Calculated properties

Compound  Symmetry  System  Method  Result  expt.
Li5Cu2Ge2  P-3m1, No. 164  -  r²SCAN+rVV10  width of the transparency window above the lowest plasmon 0.00 eV; bandwidth of hyperbolic dispersion 0.00 eV; CIELAB chroma C*ab 38; CIE 1976 lightness (L*) 79; a* 5; CIELAB b* 38  -
LaAuPb5  P4/mmm, No. 123  -  DFT-r2SCAN  ΔHf -0.26 eV per atom  -
Pt4CuGaGe  P4/mmm, No. 123  -  isotropic Eliashberg theory in PBEsol  superconducting critical temperature Tc from the isotropic Eliashberg equations 0.0 K  -
NaZnNb3O9  P3c1  -  DFT-r2SCAN  atomic volume 12.1 Å3/atom  -
NiCr2Se2S2  C2/m, No. 12  -  r²SCAN+rVV10  atomic volume 17.4 Å3/atom  -
AlTaO4  C2/m  -  at 0 K, the Pockels tensor  maximum rij^S 0.00 pm/V; maximum ratio of clamped n³r to the dielectric constant in the field direction 0.00 pm/V; n³r^S in the optimum orientation 0.0 pm/V  -
BiNbO2Cl4  Pm, No. 6  -  DFT-HSE06  calculated band gap 0.97 eV  -
K2CN2  Cmc21, No. 36  -  DFT-r2SCAN  magnetic moment per atom 0.00 μB per atom  -
3R β-CuSCN  R3m  -  r²SCAN, of the electrons alone  optical birefringence 0.568; index of refraction (n) 2.159  -
PN2H  R3  wavelength: 532  at 532 nm, r²SCAN carried to HSE06's gap by Miller's rule  maximum phase-matched effective nonlinear coefficient at 532 nm 0.00 pm/V; phase-matched second-harmonic figure of merit d_eff²/n³ at a fundamental wavelength of 532 nm 0.00 pm²/V²; powder SHG coefficient at 532 nm 3.83 pm/V; maximum SHG coefficient d for all-parallel polarizations at 532 nm 5.20 pm/V  -
Cs2Cd(SeO3)2  R-3m, No. 166  -  DFT-r2SCAN  atomic volume 18.8 Å3/atom  volume 18.52 Å³/atom (298 K, diffraction)
Li4CdP2  R3m, No. 160  -  G0W0 with spin-orbit coupling  calculated band gap 2.04 eV  -